Calculated properties

LAK predicts that Ba2ZrTiO6 (Fm-3m) has an enthalpy of formation of -3.56 eV/atom.

GGA-PBE gives tetragonal ZrAu2 (I4/mmm, #139) (remark: doubtful: it includes the strain energy of another functional's geometry) an enthalpy of formation of -0.54 eV/atom.

SevenNet-l3i5 (machine-learned potential) gives trigonal Ce2ZrO6 (P-3m1, #164) an enthalpy of formation of -3.38 eV/atom.

WC predicts that orthorhombic Zn6SeSTe4 (C222, #21) (remark: doubtful: it includes the strain energy of another functional's geometry) has an enthalpy of formation of -0.49 eV/atom.

DFT-LDA gives monoclinic Y2GeSiO7 (Cm, #8) (remark: doubtful: it includes the strain energy of another functional's geometry) an enthalpy of formation of -3.22 eV/atom.

DFT-LDA predicts that monoclinic CdZnPBr (Cm, #8) (remark: doubtful: it includes the strain energy of another functional's geometry) has an enthalpy of formation of -0.32 eV/atom.

GGA-PBE predicts that cubic PbHfO3 (Pm-3m, #221) (started as Pmmm) has an enthalpy of formation of -2.53 eV/atom.

GGA-PBEsol predicts that orthorhombic Ba2BiNbO6 (Amm2, #38) has an enthalpy of formation of -2.50 eV/atom.

PET-OMat-S (machine-learned potential) predicts that monoclinic PtAgCu4 (Cm, #8) has an enthalpy of formation of -0.02 eV/atom.

PET-OMat-S (machine-learned potential) gives trigonal TaW3N4 (P-3m1, #164) an enthalpy of formation of -0.48 eV/atom.

GGA-PBE predicts that orthorhombic CuGaO2 (Pna21, #33) has an enthalpy of formation of -1.15 eV/atom.

GGA-PBEsol predicts that AlAg (P4/mmm) has an enthalpy of formation of -0.04 eV/atom.

r2SCAN+rVV10 gives orthorhombic NbMoN2 (Imm2, #44) (remark: doubtful: it includes the strain energy of another functional's geometry) an enthalpy of formation of -1.01 eV/atom.

GGA-PBE predicts that monoclinic InGaAl2Sb4 (Cm, #8) has an enthalpy of formation of -0.14 eV/atom.

AM05 predicts that rhombohedral LaScB2S6 (R-3, #148) (remark: doubtful: it includes the strain energy of another functional's geometry) has an enthalpy of formation of -1.20 eV/atom.

PET-MAD-S 1.6 (machine-learned potential) gives Sn5Ge3Pb2 (Cm) an enthalpy of formation of 0.09 eV/atom.

r²SCAN predicts that hexagonal MoAl5 (P6322, #182) has an enthalpy of formation of -0.27 eV/atom.

vdW-DF predicts that tetragonal Ba3HfSn2O9 (P4/mmm, #123) (remark: doubtful: it includes the strain energy of another functional's geometry) has an enthalpy of formation of -2.74 eV/atom.

GGA-PBE predicts that tetragonal KLaTi2O6 (P4/mmm, #123) (remark: doubtful) has an enthalpy of formation of -3.04 eV/atom.

DFT-LDA predicts that YSc2AlN4 (R-3m) (remark: doubtful: it includes the strain energy of another functional's geometry) has an enthalpy of formation of -2.02 eV/atom.

GGA-PBE predicts that monoclinic PtCu3 (P2/m, #10) has an enthalpy of formation of -0.05 eV/atom. When PtCu3 (Pm-3m) is measured, the formation enthalpy is -43.2 kJ/mol.

GGA-PBEsol gives monoclinic AgAlMo2O8 (P2, #3) (remark: doubtful: it includes the strain energy of another functional's geometry) an enthalpy of formation of -1.93 eV/atom.

GGA-PBEsol predicts that orthorhombic TaNb3Co12 (Pmm2, #25) has an enthalpy of formation of -0.24 eV/atom.

GGA-PBE gives PdCo3 (P-6m2) an enthalpy of formation of 0.08 eV/atom.

PET-OMat-S (machine-learned potential) predicts that Sr3Ir2S7 (C2/m) has an enthalpy of formation of -0.96 eV/atom.

GGA-PBEsol predicts that cubic TiNbRu4 (F-43m, #216) has an enthalpy of formation of -0.08 eV/atom.

SevenNet-0 (machine-learned potential) gives Sn2CSi5 (P-42m) an enthalpy of formation of 0.27 eV/atom.

r²SCAN gives cubic HGaO2 (Pa-3, #205) (remark: doubtful: it includes the strain energy of another functional's geometry) an enthalpy of formation of -1.62 eV/atom. When HGaO2 (Pnma) is measured, the formation enthalpy is -705.1 kJ/mol, or -1.827 eV/atom (powder, from solubility measurements and heat-capacity entropy).

revPBE predicts that cubic Sr2OsGeO6 (Fm-3m, #225) has an enthalpy of formation of -1.70 eV/atom.

optB88-vdW predicts that trigonal NbMoS3Se (P3m1, #156) (remark: doubtful: it includes the strain energy of another functional's geometry) has an enthalpy of formation of -1.03 eV/atom.

PET-OMat-S (machine-learned potential) gives VW3Si8 (Immm) an enthalpy of formation of -0.36 eV/atom.

GGA-PBEsol predicts that layered LiNiO2 has an enthalpy of formation of -1.36 eV/atom. When it is measured, the formation enthalpy is -593.2 kJ/mol, or -1.537 eV/atom (powder, 298 K, high-temperature oxide melt drop solution calorimetry).